Computed values

Compound & Symmetry & Theory & Result & expt. \\
\hline
Cu6MgOF11 & P1 & r2SCAN meta-GGA & site-resolved magnetic moment (O) 0.37 μ_B & - \\
Fe3 Ir12 Mo1 & P4/mmm & r2SCAN meta-GGA & g(EF) 0.78 per eV per atom & - \\
Cu1 O5 Os1 Pb1 & C2/c & r2SCAN meta-GGA & formation enthalpy -1.06 eV atom⁻¹ & - \\
mullite-type Bi2Ga4O9 & - & HSE06 hybrid DFT & calculated energy band gap 4.25 eV & band gap = 2.75 eV (powder) \\
Cd1 F8 Rb5 & I-4 & HSE06 hybrid DFT & maximum absolute local magnetic moment on F (atomic-sphere integration) 0.25 μ_B & - \\
Sb1 Se3 Si2 Y6 & C2/m & r2SCAN+rVV10 & g(EF) 0.18 per eV per atom & - \\
Cl9 Fe2 K3 & P-3m1 & HSE06 hybrid DFT & maximum absolute local magnetic moment on Fe (atomic-sphere integration) 4.01 μ_B; maximum absolute local magnetic moment on Cl (atomic-sphere integration) 0.14 μ_B & - \\
Ca2MgAg & Amm2 & r2SCAN meta-GGA & Vzz(Mg) 0.89 ×10²¹ V/m²; EFG asymmetry (Mg) 0.29; Mg quadrupolar coupling constant CQ (absolute value) 4.27 MHz; highest nuclear quadrupole resonance frequency of magnesium 1.26 MHz; Vzz(Ag) 4.03 ×10²¹ V/m²; EFG asymmetry (Ag) 0.33 & - \\
In1 O6 Rh1 Sr3 & R-3c & r2SCAN meta-GGA & electron density-of-states effective mass 0.45 m_e; Nc at 300 K 7.6e+18 cm⁻³; energy separation to the next conduction band 0.51 eV; effective mass of a hole (m*h) 3.4 m_e; hole DOS mass mdh 7.3 m_e; effective density of states at the valence band edge at 300 K 5e+20 cm⁻³ & - \\
B1 Rh1 Ru2 Zr1 & P4/mmm & r2SCAN meta-GGA & g(EF) 0.34 per eV per atom & - \\
Ag2AsSe5 & P1 & r2SCAN+rVV10 & elastic tensor component C24 0.0 GPa; elastic tensor component C25 -1.4 GPa; elastic tensor component C26 7.5 GPa; elastic tensor component C34 6.8 GPa; elastic tensor component C35 2.2 GPa; elastic tensor component C36 2.3 GPa & - \\
C3 N3 Si2 Ti8 & P-3m1 & r2SCAN meta-GGA & Bader partial charge averaged over Ti sites 1.66 e; Bader partial charge averaged over Si sites -1.09 e; Bader partial charge averaged over C sites -1.86 e; Bader partial charge averaged over N sites -1.85 e & - \\
Ba2PdPt4Ga3 & P-4m2 & r2SCAN meta-GGA & density of states at the Fermi energy including spin-orbit interaction 0.45 per eV per atom & - \\
Ag1 S2 Sc1 & C2/m & r2SCAN meta-GGA & number of 4d electrons per silver atom in filled states 9.8; occupied Ag 4d band center relative to the valence band maximum -3.51 eV; number of 3d electrons per scandium atom in filled states 1.6; number of 3p electrons per sulfur atom in filled states 4.9; occupied S 3p band center relative to the valence band maximum -2.86 eV & - \\
Br3 In1 Mn1 & Pnma & r2SCAN+U+rVV10 & number of 3d electrons per manganese atom in filled states 5.2; occupied Mn 3d band center relative to the valence band maximum -4.03 eV; number of 5s electrons per indium atom in filled states 1.9; occupied In 5s band center relative to the valence band maximum -2.55 eV; number of 5p electrons per indium atom in filled states 0.9; number of 4p electrons per bromine atom in filled states 5.5 & - \\
Sc2Pd3Cu4 & C2/m & r2SCAN meta-GGA & dip position in the reflection spectrum 700 nm; reflectance at the dip 44 % & - \\
As2 Hg3 O8 & P21/c & r2SCAN meta-GGA & E above hull 0.0 meV/atom; atomization energy per atom 3.24 eV atom⁻¹; density ρ 7.58 g/cm³; formation energy with SOC -0.939 eV atom⁻¹ & formation enthalpy = -1271 kJ/mol (298 K) \\
LaGd3O4Br4 & Amm2 & r2SCAN+rVV10 & number of 5d electrons per lanthanum atom in filled states 1.2; occupied La 5d band center relative to the valence band maximum -2.33 eV; number of 4f electrons per lanthanum atom in filled states 0.2; occupied La 4f band center relative to the valence band maximum -1.37 eV; number of 5d electrons per gadolinium atom in filled states 1.2; occupied Gd 5d band center relative to the valence band maximum -2.32 eV & - \\
Ag5 Ba2 S6 Tm1 & C2/m & r2SCAN meta-GGA & CBM effective mass 0.54 m_e & - \\
Ir1 Ta2 V1 & P42/mmc & r2SCAN meta-GGA & 400–700 nm absorption cross section per volume of a sphere in water in the small-particle limit 9.6 μm²/μm³; 700–1350 nm absorption cross section per volume of a sphere in water in the small-particle limit 3.1 μm²/μm³ & - \\
ordered Ba0.5Ca0.5ZnSi & P-3m1 & r2SCAN meta-GGA & average interband ε₂ between 800 and 2500 nm 12 & - \\
Ba1 Ge7 N10 & Pc & HSE06 hybrid DFT & calculated energy band gap 3.82 eV & - \\
O8 Ti3 Zn2 & P63mc & r2SCAN meta-GGA & Bader partial charge averaged over Zn sites 1.40 e; Bader partial charge averaged over Ti sites 2.32 e; Bader partial charge averaged over O sites -1.22 e & - \\
Au3 Ti1 Zn1 & C2/m & r2SCAN meta-GGA & site-resolved magnetic moment (Ti) 1.01 μ_B & - \\